First-principles data

Na2HgSnS4 [I-4] by HSEsol => electronic permittivity 4.43, lowest optical vibration at Γ 52 cm⁻¹, highest vibration at Γ, with the longitudinal shift 384 cm⁻¹
tetragonal Zr6Ge2O [P4/mnc], (001) facet by r²SCAN => surface energy 1.5 J/m²
tetragonal GaZrSe [P4/nmm], temperature: 300, grain: 1 by Boltzmann equation in the hybrid HSE06 => mean width of the phonons, as a share of their frequency, at 300 K by the Boltzmann equation in HSE06 1.20 %, share of the lattice thermal conductivity that is tunnelling between modes at 300 K by the Boltzmann equation in HSE06 3.00 %
tetragonal Ba2AmHfO6 [P4/mmm] by r²SCAN => energy of formation -3.3 eV per atom
Ca2Pt3Al9 [Cmcm] by r²SCAN => net moment 0.0 μB per atom
A15 Nb3Te, (221) facet by r²SCAN => surface energy 1.8 J/m²
tetragonal Ta2NiB2 [P4/mbm] by r²SCAN => ratio of the second-greatest to the greatest of the three principal plasma energies 1, share of sunlight that a flat surface absorbs 48 %, transmittance of daylight through a film 10 nm thick 25 %, plasmonic quality −ε1/ε2 at 633 nm 0.00, reflectance at 633 nm 48 %, contrast of the reflectance between polarisations at 633 nm 2 points
hexagonal Sc2Co3Si [P6_3/mmc] by r²SCAN => ratio of the second-greatest to the greatest of the three principal plasma energies 0.51, share of sunlight that a flat surface absorbs 41 %, transmittance of daylight through a film 10 nm thick 21 %, plasmonic quality −ε1/ε2 at 633 nm 0.05, reflectance at 633 nm 59 %, contrast of the reflectance between polarisations at 633 nm 4 points
tetragonal BaLaFeO4 [I4mm] by HSE06 with independent particles, at long wavelengths => long-wave birefringence by independent particles on HSE06's bands 0.042, long-wave refractive index by independent particles on HSE06's bands 2.07
ilmenite-type MgSnO3, (10-14) facet by r²SCAN => surface energy 1.3 J/m²
orthorhombic NaLuTi2O6 [Pmn2_1] by HSE06 => calculated least direct gap 4.16 eV
monoclinic Mg2GaSbN4 [Pc] by r²SCAN+rVV10 => density 4.80 g/cm³, energy above competing phases 7 meV/atom, cohesive energy 4.21 eV/atom
wurtzite LiCl, (21-30) facet by r²SCAN+rVV10 => surface energy 0.3 J/m²
rhombohedral BiFeO3, temperature: 300 by Boltzmann equation in the hybrid HSE06 (remark: without scattering by spins) => mean lattice thermal conductivity at 300 K by the Boltzmann equation in HSE06 3.41 W/(m K), lattice thermal conductivity in its worst direction at 300 K by the Boltzmann equation in HSE06 3.17 W/(m K), ratio of the best direction's lattice thermal conductivity to the worst's at 300 K by the Boltzmann equation in HSE06 1.11 [lab value: thermal conductivity 2.17 W/(m K) (295 K, optothermal Raman thermometry)]
tetragonal Pd8In2Sb [P4/mmm], (112) facet by r²SCAN => work function 4.6 eV
tetragonal GdVO4 [I4_1/amd] by Meep, on r²SCAN+U with the gap of HSE06 => wire-grid extinction ratio at 193 nm 29.1 dB, wire-grid transmittance at 193 nm 29 %